Calculated properties

Formula & Symmetry & System & Theory & Remark & K$_0$ [GPa] & experiment \\
\hline
AlAuSe$_2$ & R-3m, No. 166 & - & rev-vdW-DF2 & - & 62 & - \\
ScWN3 & Pmc21 & - & PET-MAD-S 1.6 (machine-learned potential) & - & 170 & - \\
LiNbRhTl & F-43m & - & PBEsol & - & 150 & - \\
VLiTe$_2$ & P6$_3$/mmc, No. 194 & using the LiNbTe$_2$ cell parameters & r2SCAN & - & 41 & - \\
LiH2OCl & Pmma & - & MACE-MPA-0+D3(BJ) (machine-learned potential) & - & 31 & - \\
tetragonal MoB & - & - & r2SCAN & - & 325 & bulk modulus = 311 GPa (powder, angle-dispersive X-ray diffraction in a diamond anvil cell) \\
Pb3Se4 & C2/m & - & PET-OMAD-S (machine-learned potential) & - & 30 & - \\
V2Ni12Si7 & P-3 & - & MACE-MPA-0 (machine-learned potential) & - & 159 & - \\
Ba2Sb2O7 & C2/m & - & MACE-MPA-0 (machine-learned potential) & - & 66 & - \\
Ni4TiSi3 & Cmm2 & - & PBEsol & - & 186 & - \\
CsCoS2 & No. 160 & lattice fixed to that of CsIrS2 & MACE-MPA-0 (machine-learned potential) & - & 37 & - \\
V5Ta3 & P4/mmm & - & PET-OMAD-S (machine-learned potential) & - & 171 & - \\
Ni$_{12}$FeMn$_3$ & Im-3m, No. 229 & - & MACE-MPA-0 (machine-learned potential) & - & 197 & - \\
TiCrV$_2$ & P4/mmm, No. 123 & - & PET-OMat-S (machine-learned potential) & - & 156 & - \\
TiTa3 & Fm-3m & - & EAM (force field) & - & 161 & - \\
Ca2HFBr2 & No. 115 & - & PET-MAD-S 1.6 (machine-learned potential) & doubtful: it relaxed to a cell whose proportions differ from the given one's by over 8% & 30 & - \\